* Ba₂AuCu₂ (R3̄m, no. 166): hybrid DFT (HSE06) formation energy from the elements -0.2 eV/atom
* Li₂BiIO₆ (Fm3̄m, no. 225): PBEsol+D3(BJ) (remark: doubtful: it includes the strain energy of another functional's geometry) formation energy from the elements -0.9 eV/atom
* scheelite-type SrZnF₄: PBEsol+D3 (remark: doubtful: it includes the strain energy of another functional's geometry) formation energy from the elements -3.1 eV/atom
* CaTiO3 (R-3): MACE-MPA-0 (machine-learned potential) formation energy from the elements -3.3 eV/atom [measured: CaTiO3 (Pnma): formation enthalpy = -1661 kJ/mol (298 K, Kubaschewski's thermochemical tables)]
* V₂MoCu (P4/mmm, no. 123): DFT (r2SCAN) formation energy from the elements 0.1 eV/atom
* HfPdPb (F4̄3m, no. 216): rSCAN formation energy from the elements -0.5 eV/atom
* Pd₅AgSi (P4/mmm, no. 123): DFT (r2SCAN) formation energy from the elements -0.4 eV/atom
* Ta2W3CN4 (P-6m2): DFT-PBEsol formation energy from the elements -0.5 eV/atom
* ordered Al₀.₂₅Ga₀.₇₅Se₀.₅S₀.₅ (Pm, no. 6): r2SCAN+D3(BJ) formation energy from the elements -0.8 eV/atom
* Sc3PdGa5 (P-62m): DFT (r2SCAN) formation energy from the elements -0.8 eV/atom
* In₂AlNAs₂ (I4̄m2, no. 119): DFT (r2SCAN) formation energy from the elements -0.2 eV/atom
* MgNiCuZn (F4̄3m, no. 216): PET-OMat-S (machine-learned potential) formation energy from the elements -0.1 eV/atom